Compound  Space group  System  Theory  Remark  Result  measured
Ga5AlAs6  C222  -  GGA-PBE  -  atomic volume 23.9 Å^3/atom  -
Ni3AgCu2Bi2  Pmm2  -2.4% uniaxial strain along [010]  GGA-PBE  -  lattice constant a 4.249 angstrom; cell length b 5.813 angstrom; cell length c 5.262 angstrom; crystal density 10.59 g/cm³; ⟨dNN⟩ 2.620 angstrom; minimum distance from Cu to its nearest neighbors 2.508 angstrom  -
Al₂Sn₂O₇  C2/m  -  MACE-MPA-0 (machine-learned potential)  -  enthalpy of formation -2.14 eV/atom  -
Sb₄Se₃Te₃  -  two-dimensional crystal, -3% biaxial strain in its plane  GGA-PBE  -  ⟨dNN⟩ 2.866 angstrom; thickness t measured between outermost atomic centres 7.837 angstrom; minimum distance from Te to its nearest neighbors 2.970 angstrom; longest center-to-vertex distance in the Te coordination polyhedron 3.136 angstrom  -
Mg₂Hf₃O₈  P6₃mc  -  GGA-PBE  -  me* 1.55 m_0  -
H2CdO2  Cm  -2% uniaxial strain along [100]  mBJ  -  computed energy band gap 4.11 eV  H2CdO2 (P-3m1): band gap 4.45 eV (nanostructure, 40 nm, optical absorption)
InBAs2  P-4m2  +4.5% biaxial strain in the (001) plane, other dimensions held  LDA  -  density of electronic states g(E) within roughly 0.2 eV on either side of the Fermi level 0.044 states/eV per atom; elastic strain energy 41.24 meV/atom; average of the two in-plane principal stresses (tension taken as positive) 6.788 GPa  -
Co2FeAl  Fm-3m  -  revPBE  doubtful  density of electronic states g(E) within roughly 0.2 eV on either side of the Fermi level 0.254 states/eV per atom; electron spin polarization in an energy window around EF 71.73 %  -
Sr₃SnTi₂O₉  Cmmm  +1.6% biaxial strain in the (001) plane  MACE-MPA-0 (machine-learned potential)  -  atomic volume 13.0 Å^3/atom  -
BaZnCO₃F₂  P6₃/m  -  PET-OMat-S (machine-learned potential)  -  atomic volume 13.3 Å^3/atom  volume 12.56 Å³/atom (diffraction)
Cu₂InGaO₄  P-3m1  +2.4% biaxial strain in the (10-10) plane, other dimensions held  GGA-PBEsol  doubtful: it includes the strain energy of another functional's geometry  elastic strain energy 32.96 meV/atom  -
NbTi3Si4  Pmmm  -  GGA-PBE  -  density of electronic states g(E) within roughly 0.2 eV on either side of the Fermi level 0.577 states/eV per atom  -
TiCoCu₂Al₂  Amm2  -  GGA-PBEsol  doubtful: it includes the strain energy of another functional's geometry  enthalpy of formation -0.27 eV/atom  -
TaVMoSi6  P2  -  WC  -  density of electronic states g(E) within roughly 0.2 eV on either side of the Fermi level 0.402 states/eV per atom  -
Ba₄PbTi₅O₁₅  P4/mmm  -1.5% uniaxial strain along [110]  r²SCAN  -  lattice constant a 3.962 angstrom; cell length c 20.02 angstrom; crystal density 6.532 g/cm³; ⟨dNN⟩ 2.142 angstrom; minimum distance from Ti to its nearest neighbors 1.957 angstrom; longest center-to-vertex distance in the Ti coordination polyhedron 2.015 angstrom  -
MoVSe4  P-6m2  -2.25% biaxial strain in the (0001) plane, other dimensions held  rev-vdW-DF2  -  net magnetization 0.12 Bohr magnetons per atom  -